Q: What does PBEsol give for a neutral vacant Cd site (next to 2 S and 4 Se) in ordered CdS$_{0.5}$Se$_{0.5}$ (space group P4/mmm) (32-atom cell)?
A: The mean outward shift of the defect site's first shell of neighbours is 0.107 Å and the largest shift of a host atom is 0.191 Å.

Task: estimate the PBEsol result for rock salt ZnO(001) surface (10.7 Å film).
Answer: mean distance to the nearest neighbour 2.122 Å, distance between the film's outermost nuclei 8.573 Å and shortest distance between two atoms 2.105 Å

Task: estimate the r2SCAN+rVV10 result for a 2D form of GeBiSbTe4 (space group R3m, rhombohedral) (2-layer) (remark: doubtful).
Answer: electron affinity 4.42 eV

Task: estimate the r²SCAN result for In5P3As2 (space group Cm).
Answer: lattice constant a 7.329 Å, lattice constant b 21.16 Å and lattice constant c 4.230 Å

Q: What does PBE give for a Cl-for-N substitution in Hf$_{3}$AlN (space group Cmcm) (1 in 6)?
A: The density of states within about 0.4 eV of the Fermi level is 0.465 states/eV per atom.

Q: What does EAM (force field) give for FePdNi2 (space group I4/mmm)?
A: The volume is 12.2 Å³/atom.

Q: What does PBEsol+D3(BJ) give for a neutral vacant Br site in SiS2-type BeBr$_{2}$ (30-atom cell, Br-rich) (remark: doubtful: it includes the strain energy of another functional's geometry)?
A: The formation energy is 4.13 eV.

Q: What does PBE give for a neutral vacant Ni site in B20 NiSi (32-atom cell)?
A: The density of states within about 0.4 eV of the Fermi level is 0.374 states/eV per atom.

Q: What does PBE give for a N-for-O substitution in ordered BaZr$_{0.5}$Ti$_{0.5}$O$_{3}$ (space group Fm$\bar{3}$m) (8.33% N)?
A: The lattice constant a is 8.294 Å, the mean distance from the doped site to its 2 nearest neighbours is 2.108 Å and the change in volume per atom is 1.220 %.

Q: What does PBE give for ordered W$_{0.5}$Mo$_{0.5}$Si$_{2}$(100) surface (space group C2/m) (12.2 Å film)?
A: The work function is 4.53 eV.

Q: What does PET-MAD-S 1.6 (machine-learned potential) give for a neutral vacant Si site (next to 5 Si, 2 Ta and 3 W) in TaW$_{3}$Si$_{8}$ (space group Pmmm) (24-atom cell, from the pure elements)?
A: The formation energy is 2.06 eV.

Q: What does PBE give for V$_{2}$WC$_{3}$(10$\bar{1}$0) surface (space group P$\bar{6}$2c) (12.8 Å film) (remark: doubtful: it includes the strain energy of another functional's geometry)?
A: The surface energy is 2.95 J/m2.

Task: estimate the r²SCAN result for a neutral vacant Al site in ordered Sc$_{0.5}$Al$_{0.5}$N (space group P4/mmm) (32-atom cell).
Answer: largest spin moment on one atom 0.099 μB

Task: estimate the r²SCAN result for CsNiCl$_{3}$ (space group P6$_{3}$/mmc).
Answer: volume 26.9 Å³/atom
In the lab, it shows a volume of 25.93 Å³/atom (100 K, diffraction).

Task: estimate the LDA result for ordered Mg$_{0.2}$Hg$_{0.2}$Zn$_{0.6}$S (space group Cm).
Answer: calculated widest gap near the Fermi level 0.863 eV and calculated gap between filled and empty levels 0.863 eV

Task: estimate the PBE result for Si$_{2}$CN$_{4}$ (space group Aea2).
Answer: lattice constant a 5.528 Å, lattice constant b 14.01 Å, lattice constant c 4.896 Å, density 2.176 g/cm³, mean distance to the nearest neighbour 1.500 Å and shortest distance between two atoms 1.211 Å
In experiments on Si2CN4 (Aea2), a = 5.44, b = 13.58, c = 4.81 Å (powder, diffraction, on the paper's own axes).

Task: estimate the r²SCAN result for MgSnSi$_{2}$O$_{6}$ (space group C2/c).
Answer: volume 11.7 Å³/atom

Q: What does PBE give for NiCuO$_{4}$(110) surface (space group Imma) (7.9 Å film)?
A: The work function is 6.67 eV.

Q: What does r²SCAN give for a Pb-for-Ag substitution (11-fold site) in Ag$_{2}$CuSn (space group P2$_{1}$/m) (under -1.2% of biaxial strain in the (001) plane (on the ordered crystal's own axes), 25% Pb)?
A: The density of states within about 0.4 eV of the Fermi level is 0.302 states/eV per atom.

Q: What does PBE give for ordered Ta$_{0.5}$Nb$_{0.5}$Ga$_{3}$(010) surface (space group C2/m) (9.6 Å film)?
A: The work function is 4.31 eV.

Q: What does PBEsol give for the (11-20) surface of MgCdS2 (space group P3m1) (10.2 Å film)?
A: The surface energy is 0.50 J/m2.

Task: estimate the r²SCAN result for monoclinic KO$_{3}$Cl(010) surface (space group P2$_{1}$/m) (11.2 Å film).
Answer: ionization energy 7.03 eV

Task: estimate the r²SCAN result for a neutral vacant Pb site in galena (PbS) (space group Fm$\bar{3}$m) (32-atom cell).
Answer: mean outward shift of the defect site's first shell of neighbours 0.064 Å and largest shift of a host atom 0.079 Å

Q: What does PBE give for ordered W$_{0.5}$Mo$_{0.5}$(001) surface (space group Imma) (9.0 Å film)?
A: The surface energy is 3.05 J/m2.

Q: What does PBEsol give for a (11$\bar{2}$0) slab of NbSiC$_{2}$ (about 8 Å thick, with Ta for the outermost Nb)?
A: The density of states at the Fermi level is 0.242 states/eV per atom.

Q: What does r²SCAN give for ordered PtSSe$_{0.5}$Te$_{0.5}$(010) surface (space group Cm) (7.5 Å film)?
A: The calculated band gap is 0.00 eV.

Task: estimate the rev-vdW-DF2 result for ordered Sn$_{0.75}$Si$_{0.25}$(110) surface (space group I$\bar{4}$2d) (8.4 Å film).
Answer: density of states within about 0.2 eV of the Fermi level 0.423 states/eV per atom

Q: What does PBE give for PbTa$_{3}$C$_{2}$Ge$_{2}$ (space group Cmm2)?
A: The volume is 20.3 Å³/atom.

Q: What does r²SCAN give for a neutral As self-interstitial in ordered InP$_{0.4}$As$_{0.2}$Sb$_{0.4}$ (space group P1) (30-atom cell)?
A: The largest shift of a host atom is 1.198 Å.

Q: What does PBE give for a (0001) slab of GaP (about 13 Å thick)?
A: The lattice constant a is 3.881 Å, the mean distance to the nearest neighbour is 2.339 Å and the height between the outermost atoms is 10.47 Å.

Q: What does PBE+D3 give for a N-for-O substitution (site 2 of 5) in ordered Ge$_{0.5}$Si$_{0.5}$O$_{2}$ (space group C2) (4.17% N)?
A: The net spin moment of the cell is 1 μB and the largest spin moment on one atom is 0.684 μB.

Q: What does LDA give for TaNbWSe$_{5}$S (space group Cm) (remark: doubtful: it includes the strain energy of another functional's geometry)?
A: The formation energy is -0.84 eV/atom.